Computed values

1. intermetallic Pd$_4$Cu$_5$Sn$_3$ in P3m1: DFT (LDA) electronic density of states near the Fermi level (within about 0.4 eV) 0.333 states/eV per atom
2. As$_3$Ga$_2$In$_5$P$_4$ in R3m, +3% biaxial strain in the (11-20) plane: GFN1-xTB (tight binding) average volume per atom 26.4 Å^3/atom
3. molybdenum: DFT-PBE electronic density of states near the Fermi level (within about 0.2 eV) 0.608 states/eV per atom, mean Fermi speed 8.179 10⁵ m/s
4. S$_5$Se$_3$Sn$_4$ in Pm, Pm order with 46% unlike pairs: MACE-MPA-0+D3(BJ) (machine-learned potential) formation energy -0.50 eV atom⁻¹
5. BN in F-43m, -1% biaxial strain in the (001) plane: PBE0 calculated E$_g$ (direct) 11.23 eV; vs experiment: BN (hexagonal (h-BN), P63/mmc): smallest direct gap = 6.4 eV (film, 300 K, photocurrent spectroscopy)
6. gallium aluminum nitride (GaAlN$_2$) in Pmn2$_1$, -1.2% uniaxial strain along [100]: WC hole effective mass (harmonic mean over directions) 0.567 m0
7. GaB2N2P in P3m1, on the lattice of AlB2N2P: DFT-PBEsol bulk modulus 236 GPa
8. Bi$_2$Ge$_2$SeTe$_4$ in Cm: DFT-r2SCAN wavenumber of the lowest-lying optical phonon at the Brillouin zone centre (negative if imaginary) -57.50 cm^-1
9. indium scandium oxide (InSc$_3$O$_6$) in Cm, +3.6% biaxial strain in the (010) plane, other dimensions held: DFT-PBEsol hole effective mass (harmonic mean over directions) 3.284 m0, strain energy 32.52 meV/atom, average in-plane stress (σ$_{xx}$ + σ$_{yy}$)/2 (tensile > 0) 10.97 GPa
10. CdHgZnS3 in P3m1: DFT-PBEsol wavenumber of the lowest-lying optical phonon at the Brillouin zone centre (negative if imaginary) 27.16 cm^-1
11. IrPtGeSi in Pm: PET-OMAD-S (machine-learned potential) (remark: without LO-TO splitting) maximum zone-center phonon frequency (no LO-TO splitting) 399 cm^-1
12. B1 indium monoselenide: DFT-PBEsol density 6.572 g/cc, mean NN distance 2.904 Å, lattice parameter a 5.808 Å, average distance from the Se site to its 6 nearest neighbors 2.904 Å; vs experiment: InSe (rhombohedral, R3m): density = 5.53 g/cm³
13. SiGe in R-3m, -0.5% biaxial strain in the (11-20) plane: MACE-MPA-0 (machine-learned potential) average volume per atom 21.6 Å^3/atom
14. CsH2SbO4 in P21, -0.75% biaxial strain in the (001) plane: revPBE strain energy 0.209 meV/atom, average in-plane stress (σ$_{xx}$ + σ$_{yy}$)/2 (tensile > 0) -0.233 GPa
15. Pt2InSb in P21/m: PET-OMat-S (machine-learned potential) formation energy -0.37 eV atom⁻¹
16. tolbachite (copper(II) chloride): PBE+D3(BJ) magnetic moment per atom 0.31 μ_B/atom